Simulation summary

trigonal Ge2In2O5 (space group P-3m1) was studied in HSE06@PBE, where its calculated minimum direct band gap equals 1.340 eV.

15R-SiC (space group R3m) (-0.75% biaxial strain in the (0001) plane) was studied in GFN1-xTB (tight binding), where its harmonic average of the effective mass of holes over crystal directions equals 1.009 mₑ, its strain energy per atom equals 1.999 meV per atom and its mean in-plane stress (negative in compression) equals -3.809 GPa. Measurements on unstrained SiC (4H, P63mc) find a hole mass of 1 m_e (density-of-states).

SiS2 (space group P42/nmc) was studied in PBE+D3(BJ) (remark: without LO-TO splitting), where its highest phonon wavenumber at q = 0 (without LO–TO splitting) equals 642 cm^-1. In experiments on SiS2 (bulk chain structure of edge-sharing tetrahedra, Ibam), the highest zone-centre phonon is 630 cm⁻¹ (Raman).

VCl3 (space group R-3) (+1% biaxial strain in the (0001) plane) was studied in r2SCAN (remark: not the ground state), where its calculated electronic band gap equals 0.00 eV. In the lab, VCl3 (R-3) shows a band gap of 2.08 eV (film, 1 layer, 4.3 K, scanning tunnelling spectroscopy).

Within PBEsol, monoclinic Ti4CrMoN6 (space group C2/m) is found to have a unit-cell parameter a of 5.143 Å, a lattice parameter b of 8.910 Å, a unit-cell edge length c of 5.138 Å, a calculated density of 6.344 g/cm³, an average nearest-neighbour interatomic distance of 2.069 Å and a conventional unit-cell parameter β of 109.7 degrees.

Within PW91, tetragonal ordered NaCl0.75Br0.25 (space group P4/mmm) is found to have an electron effective mass m* of 0.35 mₑ.

Within TPSS, monoclinic Sn2Ge2SSe3 (space group Pm) (at 1.5 GPa) is found to have a calculated electronic band gap of 0.42 eV.

hexagonal FeSe (space group P6_3mc) was studied in LDA, where its average DOS within approximately ±0.2 eV of the Fermi level equals 0.800 states/eV per atom, its Fermi velocity averaged over the Fermi surface equals 2.586 10⁵ m/s, its spin polarisation in the vicinity of the Fermi level equals -24.31 % and its highest spin magnetic moment among all atomic sites equals 1.310 μB.

Within r2SCAN, tetragonal ordered Mg0.5Hg0.5Se (space group P4/mmm) (at 1.5 GPa) is found to have a unit-cell parameter a of 3.950 Å, a unit-cell edge length c of 5.620 Å, a calculated density of 7.249 g/cm³, an average nearest-neighbour interatomic distance of 2.793 Å and an average distance from the Mg site to its 6 nearest neighbors of 2.799 Å.

monoclinic Sc3In3AlN7 (space group Cm) (+3% biaxial strain in the (001) plane) was studied in PBEsol (remark: doubtful), where its harmonic average of the effective mass of holes over crystal directions equals 0.782 mₑ.

trigonal MoReS3Se (space group P3m1) (+1.2% biaxial strain in the (0001) plane) was studied in PBE+D3(BJ), where its unit-cell parameter a equals 3.210 Å, its unit-cell edge length c equals 24.13 Å, its calculated density equals 7.056 g/cm³, its average nearest-neighbour interatomic distance equals 2.421 Å, its d_min(S–first shell) equals 2.369 Å and its longest S–neighbour distance in the first coordination sphere equals 2.414 Å.

tetragonal ordered Mn3Sn0.5Ge0.5 (space group P4/mmm) was studied in MS2 (remark: not the ground state), where its average DOS within approximately ±0.2 eV of the Fermi level equals 0.658 states/eV per atom, its spin polarisation in the vicinity of the Fermi level equals -40.37 % and its highest spin magnetic moment among all atomic sites equals 2.519 μB.